{"compound": "MnAl6", "space_group": "Cmcm", "system": "platinum dopant on an aluminum site (Pt_Al) (site 2 of 3), substitution level 1/24", "method": "r2SCAN", "cell parameter a [Å]": 7.441, "b-axis length [Å]": 6.413, "unit-cell parameter c [Å]": 8.757, "doped-site bond distance d_avg, averaged over the 11 nearest neighbours [Å]": 2.710, "ΔV_atom/V_atom [%]": -0.125}
{"compound": "Ba3CuIn", "space_group": "C2/m", "method": "r2SCAN", "cell parameter a [Å]": 19.75, "b-axis length [Å]": 4.377, "unit-cell parameter c [Å]": 9.958, "volumetric mass density [g/cm^3]": 4.559, "nearest-neighbor distance averaged over all atoms [Å]": 3.239, "cell angle beta (conventional cell) [degrees]": 92.33}
{"compound": "brownmillerite barium indate", "system": "zinc dopant on an indium site (Zn_In) (6-fold site), substitution level 1/8", "method": "r2SCAN", "cell parameter a [Å]": 17.04, "b-axis length [Å]": 6.031, "unit-cell parameter c [Å]": 5.865, "doped-site bond distance d_avg, averaged over the 6 nearest neighbours [Å]": 2.182, "ΔV_atom/V_atom [%]": -1.710}
{"compound": "Sn2TiO4", "space_group": "P42/mbc", "system": "germanium dopant on a titanium site (Ge_Ti), substitution level 1/4", "method": "r2SCAN", "cell parameter a [Å]": 8.502, "unit-cell parameter c [Å]": 5.899, "doped-site bond distance d_avg, averaged over the 6 nearest neighbours [Å]": 1.923, "ΔV_atom/V_atom [%]": -1.149}
{"compound": "Sc2BiSbTe6", "space_group": "P1", "system": "yttrium dopant on a scandium site (Y_Sc) (site 2 of 2), substitution level 1/6", "method": "r2SCAN+D3(BJ)", "cell parameter a [Å]": 4.242, "b-axis length [Å]": 7.347, "unit-cell parameter c [Å]": 10.54, "doped-site bond distance d_avg, averaged over the 6 nearest neighbours [Å]": 3.057, "ΔV_atom/V_atom [%]": 1.173}
{"compound": "CdZn3Sn2O8", "space_group": "R-3m", "method": "r2SCAN", "cell parameter a [Å]": 6.215, "unit-cell parameter c [Å]": 15.20}
{"compound": "LiNbO3-type zinc metastannate", "space_group": "R3c", "system": "niobium dopant on a zinc site (Nb_Zn), substitution level 1/8", "method": "r2SCAN", "cell parameter a [Å]": 5.345, "unit-cell parameter c [Å]": 14.21, "doped-site bond distance d_avg, averaged over the 3 nearest neighbours [Å]": 1.925, "ΔV_atom/V_atom [%]": 4.263}
{"compound": "Zr4CoAg", "space_group": "P4/mcc", "system": "hafnium dopant on a zirconium site (Hf_Zr), substitution level 1/16", "method": "r2SCAN", "remark": "doubtful: the cells may differ in a second way, such as a distortion that only some of them made, so their differences needn't come from the stated change", "cell parameter a [Å]": 6.623, "unit-cell parameter c [Å]": 5.430, "doped-site bond distance d_avg, averaged over the 2 nearest neighbours [Å]": 2.608, "ΔV_atom/V_atom [%]": -0.220}
{"compound": "GdMnSi", "space_group": "P4/nmm", "system": "Sb substituting for Si, 1 in 8", "method": "PBEsol", "cell parameter a [Å]": 3.927, "unit-cell parameter c [Å]": 7.136, "doped-site bond distance d_avg, averaged over the 4 nearest neighbours [Å]": 2.611, "ΔV_atom/V_atom [%]": 2.291}
{"compound": "Ag2CdSnS3Se", "space_group": "Cm", "system": "Mg substituting for Ag, 1 in 8", "method": "r2SCAN", "cell parameter a [Å]": 8.300, "b-axis length [Å]": 8.226, "unit-cell parameter c [Å]": 7.264, "doped-site bond distance d_avg, averaged over the 4 nearest neighbours [Å]": 2.500, "ΔV_atom/V_atom [%]": 0.558}
{"compound": "Hf2ZrS4Se2", "system": "V substituting for Zr in a sheet, 1 in 4", "method": "r2SCAN", "cell parameter a [Å]": 6.363, "b-axis length [Å]": 11.03, "vertical distance between the top and bottom atoms [Å]": 3.224, "doped-site bond distance d_avg, averaged over the 6 nearest neighbours [Å]": 2.473, "per-atom area change ΔA/A_0 [%]": -1.486}
{"compound": "double perovskite Ca2FeOsO6", "space_group": "P21/c", "measured": "a = 5.393, b = 5.508 Å (on the paper's own axes)", "method": "r2SCAN", "cell parameter a [Å]": 5.391, "b-axis length [Å]": 5.531, "unit-cell parameter c [Å]": 9.382}
{"compound": "lithium peroxide (LiO)", "space_group": "P42/mnm", "system": "sodium dopant on a lithium site (Na_Li), substitution level 1/16", "method": "HSE06", "cell parameter a [Å]": 4.786, "unit-cell parameter c [Å]": 3.471, "doped-site bond distance d_avg, averaged over the 4 nearest neighbours [Å]": 2.167, "ΔV_atom/V_atom [%]": 2.571}
{"compound": "Mo3VS5Se3", "space_group": "Pm", "method": "r2SCAN+D3(BJ)", "cell parameter a [Å]": 5.579, "b-axis length [Å]": 3.221, "unit-cell parameter c [Å]": 12.42}
{"compound": "NiRh2S4", "space_group": "I41/amd", "system": "bromine dopant on a sulfur site (Br_S), substitution level 1/16", "method": "r2SCAN", "cell parameter a [Å]": 6.870, "unit-cell parameter c [Å]": 9.726, "doped-site bond distance d_avg, averaged over the 4 nearest neighbours [Å]": 2.520, "ΔV_atom/V_atom [%]": 1.659}
{"compound": "Hf2RuZn", "space_group": "P4/mmm", "method": "r2SCAN", "cell parameter a [Å]": 3.230, "unit-cell parameter c [Å]": 6.638}
{"compound": "LaRh6Sn4", "space_group": "P-6m2", "system": "In substituting for Sn (6-fold site), 12.5% In", "method": "r2SCAN", "cell parameter a [Å]": 7.555, "unit-cell parameter c [Å]": 4.100, "doped-site bond distance d_avg, averaged over the 6 nearest neighbours [Å]": 2.708, "ΔV_atom/V_atom [%]": 0.085}
{"compound": "Cd2HgZn2Se5", "space_group": "R3m", "system": "phosphorus dopant on a selenium site (P_Se) (next to 3 Cd and 1 Zn), substitution level 1/20", "method": "r2SCAN", "cell parameter a [Å]": 4.178, "unit-cell parameter c [Å]": 52.12, "doped-site bond distance d_avg, averaged over the 4 nearest neighbours [Å]": 2.448, "ΔV_atom/V_atom [%]": -0.677}
{"compound": "Pd5Ag3", "space_group": "Cmmm", "method": "r2SCAN", "cell parameter a [Å]": 7.882, "b-axis length [Å]": 8.087, "unit-cell parameter c [Å]": 3.946, "volumetric mass density [g/cm^3]": 11.30, "nearest-neighbor distance averaged over all atoms [Å]": 2.787, "mean nearest-neighbour (NN) distance of silver for a coordination number of 12 [Å]": 2.815}
{"compound": "orthorhombic copper germanide", "measured": "a = 4.2 Å (on the paper's own axes)", "method": "r2SCAN", "cell parameter a [Å]": 4.171, "b-axis length [Å]": 5.243, "unit-cell parameter c [Å]": 4.530, "volumetric mass density [g/cm^3]": 8.825, "nearest-neighbor distance averaged over all atoms [Å]": 2.567, "mean nearest-neighbour (NN) distance of germanium for a coordination number of 12 [Å]": 2.598}
{"compound": "TaRuNiCu", "space_group": "Pmmm", "system": "palladium dopant on a copper site (Pd_Cu), substitution level 1/8", "method": "PBEsol", "cell parameter a [Å]": 3.537, "b-axis length [Å]": 3.757, "unit-cell parameter c [Å]": 3.946, "doped-site bond distance d_avg, averaged over the 12 nearest neighbours [Å]": 2.678, "ΔV_atom/V_atom [%]": 0.676}
{"compound": "SrMg4Ge3", "space_group": "P4/mmm", "system": "potassium dopant on a strontium site (K_Sr), substitution level 1/4", "method": "r2SCAN", "cell parameter a [Å]": 4.552, "unit-cell parameter c [Å]": 8.766, "doped-site bond distance d_avg, averaged over the 16 nearest neighbours [Å]": 3.532, "ΔV_atom/V_atom [%]": 0.505}
{"compound": "Pt4SSe5Te2", "space_group": "P1", "method": "r2SCAN+rVV10", "cell parameter a [Å]": 3.796, "b-axis length [Å]": 6.563, "unit-cell parameter c [Å]": 11.04}
{"compound": "CeCu2Si2", "space_group": "I4/mmm", "measured": "a = 4.1, c = 9.91 Å (X-ray powder diffraction)", "method": "r2SCAN", "cell parameter a [Å]": 4.066, "unit-cell parameter c [Å]": 9.748}